First-principles data

r2SCAN+U predicts that triclinic Ba₁₆BeV₇F₄₈ (space group No. 2) has an average volume per atom of 17.0 Å³ per atom. DFT (PBEsol) predicts that tetragonal BaAc₆Sb₄Te₂Se (space group No. 139) has an average volume per atom of 36.7 Å³ per atom. r2SCAN meta-GGA gives monoclinic Ti₄Os₅Ge (space group No. 11) an average volume per atom of 14.4 Å³ per atom. r2SCAN+rVV10 predicts that triclinic In₂SiS₃ (space group No. 2) has an average volume per atom of 25.1 Å³ per atom. r2SCAN meta-GGA gives orthorhombic Co₄Ni₄PtAl (space group No. 65) an average volume per atom of 11.4 Å³ per atom. r2SCAN meta-GGA predicts that monoclinic Pd₅Ge₂ (space group No. 15) has an average volume per atom of 15.4 Å³ per atom. r2SCAN+rVV10 predicts that TlMg3In5Te12 (space group I-4) has an average volume per atom of 35.3 Å³ per atom. r2SCAN meta-GGA predicts that orthorhombic GePBr (space group No. 62) has an average volume per atom of 26.6 Å³ per atom. r2SCAN meta-GGA predicts that CoVO4 (space group Cmcm) has an average volume per atom of 10.6 Å³ per atom. r2SCAN meta-GGA predicts that cubic RbMgBO₃ (space group No. 198) has an average volume per atom of 13.9 Å³ per atom. r2SCAN+rVV10 predicts that orthorhombic Fe₂C₇O₇S₂ (space group No. 62) has an average volume per atom of 15.4 Å³ per atom. In the lab, it shows a volume of 17.13 Å³/atom (diffraction). r2SCAN+U gives rhombohedral TlPbY₁₅Ni₁₅O₅₆ (space group No. 166) an average volume per atom of 10.9 Å³ per atom. r2SCAN meta-GGA predicts that monoclinic Zr₃AsN₃ (space group No. 12) has an average volume per atom of 16.2 Å³ per atom. r2SCAN+rVV10 predicts that orthorhombic Tb₅Ag₂Sb (space group No. 33) has an average volume per atom of 26.5 Å³ per atom. r2SCAN+rVV10 gives monoclinic ordered WTe₁.₅Se₀.₅ (space group No. 6) an average volume per atom of 25.5 Å³ per atom. r2SCAN meta-GGA gives tetragonal TlAuS₂ (space group No. 100) an average volume per atom of 25.4 Å³ per atom. r2SCAN meta-GGA predicts that tetragonal TiZn₂Al (space group No. 123) has an average volume per atom of 14.8 Å³ per atom. r2SCAN meta-GGA predicts that rhombohedral Mg₄Zn₇O₁₁ (space group No. 166) has an average volume per atom of 9.6 Å³ per atom. r2SCAN meta-GGA gives TaVO3 (space group R3c) an average volume per atom of 11.0 Å³ per atom. r2SCAN meta-GGA predicts that orthorhombic Fe₂MnSi (space group No. 40) has an average volume per atom of 11.8 Å³ per atom. Experiment gives Fe2MnSi (Fm-3m) a volume of 10.92 Å³/atom (diffraction). r2SCAN meta-GGA gives hexagonal HfZr₂C₂Te (space group No. 194) an average volume per atom of 16.2 Å³ per atom. r2SCAN+U+rVV10 predicts that Cr4Ge2O9Cl2 (space group P321) has an average volume per atom of 15.1 Å³ per atom. r2SCAN meta-GGA gives orthorhombic SrCa₃Lu₈O₁₆ (space group No. 26) an average volume per atom of 13.3 Å³ per atom. r2SCAN meta-GGA predicts that cubic TaMnFeSi (space group No. 216) has an average volume per atom of 12.2 Å³ per atom.